First-principles data

DD-RSH-CAM gives MgCd2HgSe4 (I-42m) a theoretical band gap of 1.95 eV.
r²SCAN gives tetragonal AlInP2 (No. 115) (+3% equibiaxial strain in (001)) a mean atomic volume of 23.5 Å^3/atom.
MACE-MPA-0 (machine-learned potential) predicts that hexagonal SnSc4C2Sb (No. 187) has a min. optical phonon freq. at Γ (imag. as negative) of 50.89 cm-1.
LDA predicts that Ca2TiGeO6 (Fm-3m) has an enthalpy of formation of -3.10 eV per atom.
PET-OMAD-S+D3(BJ) (machine-learned potential) gives trigonal GaIn5Se3S3 (No. 156) ((0001) plane strained biaxially by +2.25%, remaining dimensions unchanged) a strain energy of 7.984 meV/atom and an average in-plane stress (σxx + σyy)/2 (tensile > 0) of 2.159 GPa.
PBEsol predicts that orthorhombic AlGa3PAs3 (No. 38) (+1.5% equibiaxial strain in (001)) has a mean atomic volume of 22.4 Å^3/atom.
r2SCAN+rVV10 gives rhombohedral Mg3Sb2O8 (No. 166) a theoretical band gap of 2.11 eV.
vdW-DF3-opt2 predicts that GeSb2Te4 (R3m) (remark: without LO-TO splitting) has an ω_max(Γ) of 177 cm-1. Experiment gives GeSb2Te4 (alloy, R-3m) a highest zone-centre phonon of 172.5 cm⁻¹ (film, Raman scattering at 633 nm).
PET-MAD-S 1.6+D3(BJ) (machine-learned potential) predicts that hexagonal SnNaAs (No. 186) has an elastic constant C44 of 21.27 GPa and a Poisson's ratio (Voigt–Reuss–Hill average) of 0.228.
PBE0+SOC gives tetragonal AlGaLi2Se4 (No. 121) a theoretical band gap of 3.27 eV.
r²SCAN gives monoclinic La4Si3GeO14 (No. 6) a mean atomic volume of 15.1 Å^3/atom.
MACE-MPA-0 (machine-learned potential) predicts that tetragonal Al2In3P5 (No. 119) has a mean atomic volume of 24.1 Å^3/atom.
PET-OMAD-S (machine-learned potential) predicts that trigonal Ga2Au2MgSr (No. 164) has a B0 of 64 GPa.
r²SCAN gives CuZn2GaS4 (I-42m) an enthalpy of formation of -0.86 eV per atom.
r²SCAN gives MgAs2O6 (P-31m) a mean atomic volume of 10.0 Å^3/atom.
HSE06 predicts that L12 Ni3Fe (Pm-3m) (-1% uniaxial strain along [110]) (remark: without LO-TO splitting) has an ω_max(Γ) of 308 cm-1.
r²SCAN predicts that In2BN2P (Imm2) has an enthalpy of formation of -0.23 eV per atom.
rVV10 gives rhombohedral TiCu2Br6 (No. 148) a mean atomic volume of 26.0 Å^3/atom.
rVV10 gives trigonal Li2H6PtO6 (No. 147) (-1.5% equibiaxial strain in (0001)) a mean atomic volume of 7.4 Å^3/atom.
LDA predicts that C15 Laves phase V2Ta (-2% strain applied along the [110] axis) has an electronic DOS in a window of about ±0.2 eV centered on the Fermi energy of 1.470 states/eV per atom.
r²SCAN gives Al3Ni2 (Immm) an a-axis length of 2.800 angstrom, a unit cell dimension b of 3.632 angstrom, a lattice constant c of 12.79 angstrom, a ρ of 5.065 g cm⁻³ and a ⟨dNN⟩ of 2.417 angstrom. Measurements on Al3Ni2 (P-3m1) find a density of 4.9 g/cm³.
r²SCAN predicts that tetragonal Zn2Mg2La (No. 139) (keeping the SrMg2Zn2 lattice) has an electronic DOS in a window of about ±0.2 eV centered on the Fermi energy of 0.803 states/eV per atom, an orientationally averaged unscreened plasma frequency of 5.010 eV, an ab-plane unscreened plasma frequency of 5.247 eV, a Drude plasma energy ħω_p along the c axis of 4.499 eV, a product of resistivity and electron mean free path, averaged over directions of 11.22 10⁻¹⁶ Ω m² and a ρ0λ within the basal plane of 10.03 10⁻¹⁶ Ω m².
PBEsol gives stannite HgCu2GeS4 (No. 121) (-0.5% equibiaxial strain in (110)) (remark: without LO-TO splitting) an ω_max(Γ) of 371 cm-1.
SevenNet-0 (machine-learned potential) gives cubic InSc3N4 (No. 215) a maximum zone-centre vibrational frequency of the computational cell of 629.3 cm-1 and a mixing energy relative to InN and ScN in the F-43m structure of -11.12 meV/atom.
r²SCAN gives half-Heusler RuTaSb an a-axis length of 6.158 angstrom, a ρ of 11.49 g cm⁻³, a ⟨dNN⟩ of 2.666 angstrom, a distance from tantalum to the closest atom in its first coordination shell of 2.666 angstrom and a longest Ta bond length in the first coordination shell of 2.666 angstrom. When RuTaSb (F-43m) is measured, a = 6.135 Å (experimental value quoted from Evers et al.).
PET-OMat-S (machine-learned potential) gives trigonal Ni2TaAs2 (No. 164) a Voigt–Reuss–Hill shear modulus of 27.63 GPa, a Hill Young's modulus EH of 78.18 GPa, an elastic constant C11 of 251.9 GPa, an elastic constant C12 of 146.7 GPa, an elastic constant C13 of 94.41 GPa and an elastic constant C33 of 217.1 GPa.
HSE06 gives tetragonal AgScBa2O4 (No. 123) a theoretical band gap of 3.18 eV.
r²SCAN predicts that cubic Zr4N (No. 221) has a mean atomic volume of 19.0 Å^3/atom.
r2SCAN+SOC predicts that orthorhombic HfTi3C2N2 (No. 65) has a mean atomic volume of 10.4 Å^3/atom.
MACE-MPA-0 (machine-learned potential) gives tetragonal Al3CuNiPt (No. 99) a mean atomic volume of 13.2 Å^3/atom.
r²SCAN predicts that tetragonal AgMgLiTe2 (No. 119) has a ρ of 4.641 g cm⁻³, a ⟨dNN⟩ of 3.001 angstrom, an a-axis length of 4.348 angstrom, a lattice constant c of 14.93 angstrom and an average distance from the Li site to its 8 nearest neighbors of 3.610 angstrom.
r2SCAN+D3(BJ)-ATM predicts that orthorhombic TiAgCuFr2Se4 (No. 21) has a static εr of 8.7.